DFT results

* Co2HfAl [Fm-3m]: r2SCAN meta-GGA maximum local magnetic moment 1.17 μ_B, net magnetization 0.00 T, unsigned degree of spin polarisation at E_F 0.00 %, E(lowest non-FM order) − E(FM) -37 meV per magnetic atom; vs lab value: saturation moment per atom = 0.205 μB
* PrTiGe [P4/nmm, no. 129]: r2SCAN meta-GGA (remark: 4f moments left out; the magnetic order is undecided) maximum local magnetic moment 0.86 μ_B, net magnetization 0.00 T, unsigned degree of spin polarisation at E_F 0.00 %, E(lowest non-FM order) − E(FM) -3 meV per magnetic atom
* Sc₆Rh₇Al₁₆ [Fm3̄m, no. 225]: linear response in PBEsol λ_e-ph 0.67
* Cs₃OBr (101̄1) surface [P6₃/mmc, no. 194]: r2SCAN+rVV10 surface formation energy 0.26 J/m²
* Mn₂Se₃ [C2/m, no. 12]: r2SCAN+rVV10 average volume per atom 21.1 Å3/atom
* half-Heusler ScRhTe (2 1 0) surface: r2SCAN+rVV10 surface formation energy 1.44 J/m²
* LiSrP₃O₉ [P1̄, no. 2]: r2SCAN+rVV10 D_calc 3.23 g/cm³, energy above the lowest-energy combination of other phases -8 meV per atom, energy of cohesion 5.53 eV atom⁻¹
* BaB₂Se₆ [Cmce, no. 64]: HSE06 hybrid DFT calculated band-gap energy 2.71 eV